hafnium diselenide (HfSe<sub>2</sub>) (P4<sub>2</sub>/nmc), under 2 GPa / DFT-HSE06 / theoretical band-gap energy 0.81 eV [experiment: HfSe2 (P-3m1) at ambient pressure: band gap 1.1 eV]
indium(I) bromide (InBr), two-dimensional (2D) nanosheet / DFT-r2SCAN / electron affinity χ 2.47 eV
CdZn<sub>2</sub>S<sub>2</sub>Se (Imm2), lattice fixed to that of MgZn<sub>2</sub>S<sub>2</sub>Se / GLLB-SC / theoretical minimum direct band gap 2.523 eV
B3 silver chloride, uniaxially strained by +2% along [110] / GFN1-xTB (tight binding) / total energy per atom referenced to zero strain 0.600 meV per atom / uniaxial stress (+ tensile, − compressive) 0.369 GPa
LaLuAl<sub>2</sub>O<sub>6</sub> (I-42m), uniaxially strained by -1% along [110] / DFT-PBE / harmonic average of the effective mass of holes over crystal directions 1.089 m₀ / total energy per atom referenced to zero strain 0.804 meV per atom / uniaxial stress (+ tensile, − compressive) -2.423 GPa
Sn2Ge2SSe3 (Pm) / PW91 / harmonic average of the effective mass of holes over crystal directions 0.233 m₀
AuCuV<sub>2</sub>Se<sub>4</sub> (P-6m2), under 15 GPa / DFT-PBE / volume change -14.72 %
TaNb<sub>5</sub>AsP<sub>5</sub> (Cm) / DFT-PBEsol / smallest first-neighbour distance of niobium 2.513 Å / d<sub>max</sub> from Nb to its first coordination shell 2.591 Å
Be12Ti (I4/mmm), +0.75% biaxial strain in the (100) plane / MACE-MPA-0 (machine-learned potential) / volume per atom 8.7 Å³/atom
InBPSb (R3m) / DFT-r2SCAN / volume per atom 21.9 Å³/atom
ordered Sn<sub>0.4</sub>Si<sub>0.6</sub>C (R3m) / MACE-MPA-0 (machine-learned potential) / volume per atom 12.8 Å³/atom
Ca2TiMnO6 (P4/mmm) / DFT (LDA) (remark: not the ground state; doubtful) / electronic DOS in a window of about ±0.2 eV centered on the Fermi energy 0.114 states/eV per atom / spin polarisation of the electronic states near the Fermi level 95.13 %
germanium (Ge) (P4<sub>3</sub>2<sub>1</sub>2) / optB88-vdW / polycrystalline shear modulus in the Voigt-Reuss-Hill approximation 41.22 GPa / VRH-averaged elastic modulus E 97.63 GPa / Hill-averaged Poisson ratio 0.184 / estimated Vickers hardness (empirical correlation) 6.224 GPa / v<sub>L</sub> (polycrystal) 4.411 km/s / isotropic aggregate V<sub>S</sub> 2.744 km/s [experiment: Ge (Fd-3m): shear modulus 55.3 GPa, Young's modulus 131.6 GPa (isotropic aggregate from single-crystal elastic data), longitudinal speed of sound 5400 m/s (low frequency), transverse speed of sound 3.1 km/s (293 K); Ge (cubic, Fd-3m): Poisson's ratio 0.278; Ge (diamond, Fd-3m): Knoop hardness 780 kgf/mm², or 7.65 GPa (300 K)]
indium monosulfide (InS) (P6<sub>3</sub>/mmc) / PET-MAD-S 1.6+D3(BJ) (machine-learned potential) / volume per atom 26.3 Å³/atom [experiment: InS (Pnnm): volume 23.29 Å³/atom (diffraction)]
Li<sub>3</sub>Co<sub>2</sub>AgO<sub>6</sub> (C2/m) / DFT-PBEsol / mean distance d<sub>avg</sub> of the 6 nearest atoms from the Ag site 2.282 Å
ordered W<sub>0.5</sub>Mo<sub>0.5</sub>S<sub>2</sub>, two-dimensional (2D) nanosheet, isotropic in-plane strain of +4% / DFT-r2SCAN / ionization potential 5.77 eV
Ag<sub>3</sub>Cu<sub>3</sub>Sn<sub>2</sub> (Pmm2) / revPBE+D3(BJ) / theoretical band-gap energy 0.00 eV
ordered ZnSe<sub>0.5</sub>Te<sub>0.5</sub> (P1) / DFT-PBEsol / mass density 5.583 g/cm³ / avg. NN distance r<sub>NN</sub> 2.494 Å
Ni<sub>3</sub>Fe (C2/m), (001)-plane biaxial strain: +0.5% / DFT-PBE / d<sub>max</sub> from Fe to its first coordination shell 2.520 Å / (001) out-of-plane strain -0.490 %
tungsten ditelluride (WTe<sub>2</sub>), two-dimensional (2D) nanosheet, isotropic in-plane strain of -1% / HSEsol (remark: doubtful: the step to a band edge, which was taken from another method's bands, may not hold here) / ionization potential 5.07 eV
trirutile Ta<sub>2</sub>CrO<sub>6</sub> (P4<sub>2</sub>/mnm) / PBE+U / a-axis lattice constant 4.803 Å / cell length c 9.430 Å [experiment: a = 4.745, c = 9.305 Å (diffraction)]
Zr<sub>3</sub>WN<sub>4</sub> (P-6m2) / DFT-r2SCAN / volume per atom 11.5 Å³/atom
B2NP (P3m1) / DFT-PBE / harmonic average of the effective mass of holes over crystal directions 0.328 m₀ / polycrystalline shear modulus in the Voigt-Reuss-Hill approximation 185.3 GPa / VRH-averaged elastic modulus E 431.4 GPa / C<sub>11</sub> 444.1 GPa / C<sub>12</sub> 94.30 GPa
zinc metasilicate (ZnSiO<sub>3</sub>) (C2/m) / vdW-DF2 / volume per atom 10.3 Å³/atom [experiment: ZnSiO3 (C2/c): volume 11.05 Å³/atom (diffraction)]